Within HSE06 hybrid DFT, LiMgOF (P6̄m2, #187) is found to have a calculated direct band gap of 6.54 eV.
In the lab, ZnP2 (P43212) shows a smallest direct gap of 2.46 eV (optical spectra). α-zinc diphosphide (P4₃2₁2, #96) was studied in r2SCAN meta-GGA, where its calculated direct band gap equals 1.74 eV.
Within HSE06 hybrid DFT, LiTlBa2Mg4Cr2O8(PO4)4 (R3) is found to have a calculated direct band gap of 4.13 eV and a calculated Eg (with SOC) of 4.06 eV.
Within r2SCAN+rVV10, Bi₂O₂(C₄O₄) (C2/m, #12) is found to have a calculated direct band gap of 2.69 eV.
KMgAl₃TiSi₂O₁₂ (C2, #5) was studied in HSE06 hybrid DFT, where its calculated direct band gap equals 5.12 eV.
SnSiO4 (I41/amd) was studied in HSE06 hybrid DFT, where its calculated direct band gap equals 4.24 eV and its calculated Eg (with SOC) equals 4.24 eV.
Y4Be3O9 (R3) was studied in HSE06 hybrid DFT, where its calculated direct band gap equals 5.82 eV and its calculated Eg (with SOC) equals 5.79 eV.
In experiments on NaCuHfSe3 (P21/m), the band gap is 1.3 eV (powder, diffuse reflectance). Within r2SCAN meta-GGA, NaCuHfSe3 (P21/m) is found to have a calculated direct band gap of 0.54 eV and a calculated Eg (with SOC) of 0.48 eV.
selenium dioxide (P2₁2₁2₁, #19) was studied in r2SCAN+rVV10, where its calculated direct band gap equals 3.54 eV.
Within r2SCANh, LiSiSe₂ (P1̄, #2) is found to have a calculated direct band gap of 2.76 eV, a calculated Eg (with SOC) of 2.64 eV, a crystal density of 3.52 g/cm³ and an energy above the convex hull of competing phases of 7 meV/atom.
As measured, MoSeS (P3m1) has an optical gap of 1.68 eV (film, 1 layer, photoluminescence). Within HSE06 hybrid DFT, 2H-MoSeS (P63mc) is found to have a calculated direct band gap of 1.96 eV and a calculated Eg (with SOC) of 1.35 eV.
When Al2O3 (sapphire, R-3c) is measured, the band gap is 9.0 eV (300 K). Within HSE06 hybrid DFT, Al2O3 (C2/c) is found to have a calculated direct band gap of 6.38 eV.